Task: estimate the r2SCAN+U result for MoO(OH) (#31).
Answer: shear modulus μ 64 GPa and Young's modulus 169 GPa

Task: estimate the DFT (r2SCAN) result for Zr4TaWTc4C5 (#59).
Answer: incompressibility 267 GPa

Q: What does DFT (r2SCAN) give for ScGa3O6 (scandium gallium oxide) (#12)?
A: The net magnetic moment μ is 0.00 μ_B/atom.

Q: What does DFT (r2SCAN) give for K3OsTa2O6(BO3)2 (#46)?
A: The incompressibility is 162 GPa.

Task: estimate the DFT (r2SCAN) result for wolframite-type manganese(II) molybdate (#13).
Answer: volume per atom 11.2 Å³/atom
Measurements on MnMoO4 (C2/m) find a volume of 14.23 Å³/atom (diffraction).

Task: estimate the DFT (r2SCAN) result for EuYBiAuO6 (#2).
Answer: volume per atom 14.6 Å³/atom

Task: estimate the r2SCAN+rVV10 result for Ru2InSb5 (ruthenium indium antimonide) (#4).
Answer: net magnetic moment μ 0.00 μ_B/atom

Task: estimate the DFT (r2SCAN) result for FeScGaAlN4 (#8).
Answer: ΔE_f -1.12 eV per atom

Task: estimate the G0W0 from r2SCAN (with r2SCAN's spin-orbit coupling added) result for Bi2O3 (I213).
Answer: theoretical direct QP gap (G₀W₀+SOC) 2.61 eV and theoretical direct QP gap minus fundamental QP gap (G_0W_0, SOC included) 0.00 eV

Task: estimate the r2SCAN+U result for CdFeInO4 (Imma).
Answer: largest local moment 4.03 μB, saturation magnetic polarisation J_s 0.00 T and energy gain of the FM state over the most stable alternative spin configuration -11 meV per magnetic atom

Q: What does DFT (r2SCAN) give for the intermetallic Ti2Fe3Al(110) surface (#63)?
A: The surface formation energy is 2.24 J m⁻².

Task: estimate the DFT (r2SCAN) result for intermetallic Mn4Sn (#87).
Answer: theoretical electronic band gap 0.00 eV

Task: estimate the r2SCAN+U result for Zn2FeScO5 (Pnma).
Answer: net magnetic moment μ 0.00 μ_B/atom

Task: estimate the r2SCAN+U result for ZnNiCoScO5 (#156).
Answer: volume per atom 10.7 Å³/atom

Q: What does r2SCAN+U give for Zn3Mn5O8 (R-3m)?
A: The net magnetic moment μ is 0.31 μ_B/atom.

Q: What does hybrid DFT (HSE06) give for ZnCO3·5H2O (#2)?
A: The theoretical electronic band gap is 5.99 eV.

Q: What does DFT (r2SCAN) give for NbVN2 (niobium vanadium nitride) (#194) (remark: the magnetic order is undecided)?
A: The net magnetic moment μ is 0.00 μ_B/atom.

Task: estimate the r2SCAN+rVV10 result for Zn2AlO2(AsO4) (Pbcm).
Answer: net magnetic moment μ 0.00 μ_B/atom

Q: What does hybrid DFT (HSE06) give for o'-phosphorus(V) oxide?
A: The theoretical electronic band gap is 7.44 eV.
When P2O5 (amorphous) is measured, the optical gap is 8.6 eV (UV absorption edge).

Task: estimate the DFT (r2SCAN) result for YAl2ThO5N (#26).
Answer: ΔE_f -3.29 eV per atom

Task: estimate the DFT (r2SCAN) result for strontium manganate(VI) (SrMnO4) (#88).
Answer: ΔE_f -2.16 eV per atom

Task: estimate the r2SCAN+rVV10 result for In3Ga2Sb5 (C2).
Answer: theoretical minimum direct band gap 0.23 eV

Task: estimate the DFT (r2SCAN) result for Y2Mg2O5 (yttrium magnesium oxide) (#164).
Answer: crystallographic density D_x 4.50 g cm⁻³ and cohesion energy 6.26 eV per atom

Q: What does DFT (r2SCAN) give for CoCr3Te6 (P-31m)?
A: The ΔE_f is -0.34 eV per atom.